When orthorhombic PtCoW [Imm2] is calculated with HISS, the atomic volume is 13.3 A^3/atom. When cubic IrRuSc₂ [Fm3̄m] is calculated with vdW-DF3-opt1, the atomic volume is 16.1 A^3/atom. When trigonal RuInCsH₆ [P312] is calculated with PBEsol, the atomic volume is 14.2 A^3/atom. We ran r²SCAN+D4 on PNO [I212121] (-0.8% uniaxial strain along [100]) and found that its atomic volume is 12.1 A^3/atom. We ran r²SCAN+D3(BJ) on tetragonal ZnLiRbSe₂ [I4̄m2] and found that its atomic volume is 23.7 A^3/atom. We ran r2SCAN on LaFe2Al [R-3m] and found that its atomic volume is 19.8 A^3/atom. When Z phase (CrTaN) is calculated with LDA, the atomic volume is 10.7 A^3/atom. When monoclinic TlNa₂KBr₄ [P2/m] is calculated with PET-OMat-S+D3(BJ) (machine-learned potential), the atomic volume is 30.6 A^3/atom. Experiment gives Nb (Im-3m) at ambient pressure a volume of 18.56 Å³/atom (diffraction). When orthorhombic niobium (Nb) [Fddd] (P = 9 GPa) is calculated with PBEsol, the atomic volume is 17.0 A^3/atom. We ran rVV10 on monoclinic iodyl fluoride (IO₂F) [Cc] and found that its atomic volume is 15.9 A^3/atom. In experiments on unstrained MgTe (P63mc), the volume is 32.42 Å³/atom (diffraction). When wurtzite magnesium telluride (-3% uniaxial strain parallel to [112̄0]) is calculated with PBEsol, the atomic volume is 33.0 A^3/atom. Experiment gives RbAlO2 (Fd-3m) a volume of 15.47 Å³/atom (diffraction). When tetragonal rubidium aluminate (RbAlO₂) [I4̄2d] is calculated with AM05, the atomic volume is 15.7 A^3/atom. When hexagonal Ga₂PdAgTi₂ [P6̄m2] (P = 12 GPa) is calculated with r2SCAN, the atomic volume is 14.5 A^3/atom. When hexagonal MoScC₂ [P6₃/mmc] is calculated with PET-MAD-S 1.6 (machine-learned potential), the atomic volume is 11.1 A^3/atom. In experiments on Ti3C2Si (P63/mmc), the volume is 11.89 Å³/atom (diffraction). When hexagonal Ti₃C₂Si [P6₃/mmc] is calculated with HSE06, the atomic volume is 11.8 A^3/atom. When monoclinic molybdenum diphosphide (MoP₂) [C2/m] (P = 9 GPa) is calculated with PBEsol, the atomic volume is 13.7 A^3/atom. When LaY2LuO6 [P3m1] (-1% biaxial strain in the (0001) plane) is calculated with vdW-DF2 (remark: doubtful: the cell isn't fully relaxed), the atomic volume is 14.9 A^3/atom. When tetragonal Sc₂SbO₂ [I4/mmm] is calculated with r2SCAN, the atomic volume is 16.5 A^3/atom. When rhombohedral AlGaN₂ [R3̄m] (+1.6% uniaxial strain parallel to [112̄0]) is calculated with r2SCAN, the atomic volume is 8.9 A^3/atom. When cubic SrBaSi [F4̄3m] is calculated with LDA, the atomic volume is 37.0 A^3/atom. When InAlN2 [P3m1] is calculated with PET-OMAD-S (machine-learned potential), the atomic volume is 12.9 A^3/atom. We ran r²SCAN+SOC on cubic YLaMg₄ [F4̄3m] and found that its atomic volume is 27.1 A^3/atom. When ZrTi2GeO8 [Pmmm] is calculated with SevenNet-0 (machine-learned potential), the atomic volume is 11.2 A^3/atom. We ran LAK on CaZnCuGe2 [I-4m2] and found that its atomic volume is 18.7 A^3/atom. We ran r²SCAN+D3(BJ) on monoclinic TiZrHfSe₄S₂ [Cm] and found that its atomic volume is 23.4 A^3/atom. We ran PET-OMAD-S (machine-learned potential) on B2 PtAl [Pm3̄m] and found that its atomic volume is 14.3 A^3/atom. When orthorhombic Al₂In₂P₃As [Cmm2] is calculated with mBEEF, the atomic volume is 23.5 A^3/atom. When tetragonal Sn₃CuSr [I4mm] is calculated with MACE-MPA-0 (machine-learned potential), the atomic volume is 26.6 A^3/atom. When MgCu2Zn3 [Cmmm] is calculated with r²SCAN+SOC, the atomic volume is 14.7 A^3/atom. Measurements on unstrained V2Ta (Fd-3m) find a volume of 15.29 Å³/atom (diffraction). We ran r2SCAN on C15 V₂Ta [Fd3̄m] (+0.8% (111) biaxial strain) and found that its atomic volume is 15.0 A^3/atom. When cubic PbSr₃S [Pm3̄m] is calculated with rSCAN, the atomic volume is 36.7 A^3/atom. We ran r2SCAN on tetragonal Al₅AgTi [P4/mmm] and found that its atomic volume is 16.9 A^3/atom.